WS2O (P4/mmm) / PBEsol / cell volume per atom: 20.6 Å^3/atom
CdZnGe2O6 (R3) / PBEsol / cell volume per atom: 10.9 Å^3/atom
AgCu4Al5 (Cm) / PET-OMat-S (machine-learned potential) / cell volume per atom: 14.8 Å^3/atom
Ta3Nb4W (Pmmm) / PET-OMat-S (machine-learned potential) / cell volume per atom: 18.0 Å^3/atom
orthorhombic BaSrZr₂O₆ (Pmn2₁) / SevenNet-l3i5 (machine-learned potential) / cell volume per atom: 14.9 Å^3/atom
monoclinic Zr₃SiO₈ (P2/m) / rigid-ion Morse (force field) / cell volume per atom: 11.7 Å^3/atom
karrooite (magnesium dititanate) (Cmcm) / rigid-ion Morse (force field) / cell volume per atom: 11.7 Å^3/atom; vs experiment: volume = 11.37 Å³/atom (diffraction)
orthorhombic TiCrO₄ (Cmmm) / PBE / cell volume per atom: 10.2 Å^3/atom
triclinic ordered Al₁.₂₅In₀.₇₅O₃ (P1) / PBE / cell volume per atom: 9.8 Å^3/atom
orthorhombic WMo₂ (Fmmm) / PW91 / cell volume per atom: 16.0 Å^3/atom
orthorhombic CoAuSi₂ (Pmn2₁) / PW91 / cell volume per atom: 14.5 Å^3/atom
cubic Cu (copper) (Fm-3m) / PBEsol / cell volume per atom: 11.3 Å^3/atom; vs experiment: volume = 11.83 Å³/atom (diffraction)
chalcopyrite BeSiAs₂ / PBE / cell volume per atom: 19.4 Å^3/atom
rhombohedral InAlO₃ (R3c) / r2SCAN / cell volume per atom: 10.2 Å^3/atom
BaPb2Zr2TiO9 (P3m1) / MACE-MPA-0+D3(BJ) (machine-learned potential) / cell volume per atom: 14.2 Å^3/atom
monoclinic GaAlSe₃ (Cm) / PET-OMAD-S (machine-learned potential) / cell volume per atom: 22.1 Å^3/atom
cubic RuTe₂ (ruthenium ditelluride) (Pa-3) / PBEsol / cell volume per atom: 21.6 Å^3/atom; vs experiment: volume = 21.75 Å³/atom (diffraction)
tetragonal KAgTe (P4/nmm) / PBEsol / cell volume per atom: 29.3 Å^3/atom
orthorhombic TiOBr (titanium oxybromide) (Pmmn) / LDA / cell volume per atom: 16.7 Å^3/atom; vs experiment: volume = 18.77 Å³/atom (diffraction)
YRe2SiC (Cmcm) / PBE / cell volume per atom: 15.7 Å^3/atom
orthorhombic LiCuHf₂Se₅ (Cmcm) / MACE-MPA-0+D3(BJ) (machine-learned potential) / cell volume per atom: 21.0 Å^3/atom
cubic MgZrRuGa (F-43m) / PET-OMAD-S (machine-learned potential) / cell volume per atom: 16.5 Å^3/atom
PtPdSi2 (Pmc21) / PBE / cell volume per atom: 15.2 Å^3/atom
rhombohedral GaSc₂InO₆ (R3) / MACE-MPA-0 (machine-learned potential) / cell volume per atom: 11.8 Å^3/atom